- SnSiO4 (Cmmm): PBEsol0 calculated band-gap energy 4.76 eV
- orthorhombic In2Sc2YN5 (#44), ε_[100] = -0.5%, uniaxial: DFT-LDA calculated band-gap energy 0.84 eV
- Sc2GaN3 (P-3m1), on the lattice of Sc2AlN3: DFT (PBEsol) (remark: without LO-TO splitting) ω_max(Γ) 677 1/cm
- In2Pb (Fm-3m), on the lattice of Mg2Pb: DFT (PBE) (remark: doubtful) density of states within about 0.2 eV of the Fermi energy 0.223 states/eV per atom
- Ti (Im-3m): DFT (PBEsol) volume per atom 16.4 Å³/atom [lab value: volume 17.68 Å³/atom (298 K, diffraction)]
- HfS2, ultrathin sheet, +1.5% in-plane uniaxial strain perpendicular to the shortest lattice vector: hybrid DFT (HSE06) calculated minimum vertical band gap 2.862 eV
- rhombohedral Nb2Sc2CN3 (#166), -1% isotropic strain within the (0001) plane: DFT-LDA calculated band-gap energy 0.00 eV
- Cd3VRhO6 (P-1): PBE+U lattice parameter along the a axis 5.655 angstrom, b lattice parameter 7.223 angstrom, c lattice constant 8.190 angstrom
- hexagonal MoSiC2 (#186): r²SCAN+D3(BJ) lowest zone-center optical phonon frequency (negative if imaginary) 84.54 1/cm
- rhombohedral Al2PSb (#166): DFT (PBE) theoretical density 4.314 g/cc, mean nearest-neighbor separation 2.636 angstrom, lattice parameter along the a axis 3.708 angstrom, c lattice constant 20.04 angstrom, average distance from the Al site to its 6 nearest neighbors 2.725 angstrom
- rhombohedral GaInO3 (#161), +1.5% isotropic strain within the (11-20) plane: PET-MAD-S 1.6+D3(BJ) (machine-learned potential) volume per atom 11.1 Å³/atom [lab value: unstrained GaInO3 (P63/mmc): volume 11.42 Å³/atom (diffraction)]
- VSnSe4, sheet, +1.6% biaxial strain in its plane: DFT (r2SCAN) E_vac − EF 5.85 eV